{"compound": "D023 HfAl₃", "system": "biaxially strained by +0.75% in the (100) plane", "method": "GGA-PBE", "volume [Å³ per atom]": 17.4}
{"compound": "Al₃V₂As₃", "space_group": "R32, no. 155", "system": "FM state", "method": "GGA-PBEsol", "volume [Å³ per atom]": 15.3}
{"compound": "NbMoCN", "space_group": "P3m1, no. 156", "system": "biaxially strained by -1.2% in the (0001) plane", "method": "AM05", "volume [Å³ per atom]": 10.3}
{"compound": "InGa₂AlO₆", "space_group": "Cm, no. 8", "system": "biaxially strained by +1% in the (010) plane", "method": "MACE-MPA-0 (machine-learned potential)", "volume [Å³ per atom]": 11.8}
{"compound": "Ge5Si3", "space_group": "Pmm2", "system": "-1.5% uniaxial strain along [100]", "method": "GFN1-xTB (tight binding)", "volume [Å³ per atom]": 23.3}
{"compound": "MgCd₂ZnS₄", "space_group": "P3m1, no. 156", "system": "uniaxially strained by -3.6% along [112̄0]", "method": "PET-MAD-S 1.6 (machine-learned potential)", "volume [Å³ per atom]": 22.9}
{"compound": "Cd₃Se₂Te", "space_group": "P3m1, no. 156", "system": "uniaxially strained by +2.25% along [0001]", "method": "PET-MAD-S 1.6 (machine-learned potential)", "volume [Å³ per atom]": 31.2}
{"compound": "Ga4NPAs2", "space_group": "I-4", "system": "+2% biaxial strain in the (001) plane", "method": "GFN1-xTB (tight binding)", "volume [Å³ per atom]": 20.7}
{"compound": "ordered Ge₀.₁Si₀.₉", "space_group": "Cm, no. 8", "system": "uniaxially strained by -2% along [010]", "method": "Tersoff (force field)", "volume [Å³ per atom]": 20.1}
{"compound": "zinc-blende BeSe", "space_group": "F-43m", "method": "GFN1-xTB (tight binding)", "volume [Å³ per atom]": 17.0}
{"compound": "cubic perovskite PbSnO₃", "method": "GGA-PBE", "volume [Å³ per atom]": 14.0, "experiment": "PbSnO3 (Fd-3m): volume 15.39 Å³/atom (diffraction)"}
{"compound": "AuInSeTe", "space_group": "R3m, no. 160", "system": "uniaxially strained by +1.6% along [0001]", "method": "MACE-MPA-0 (machine-learned potential)", "volume [Å³ per atom]": 33.4}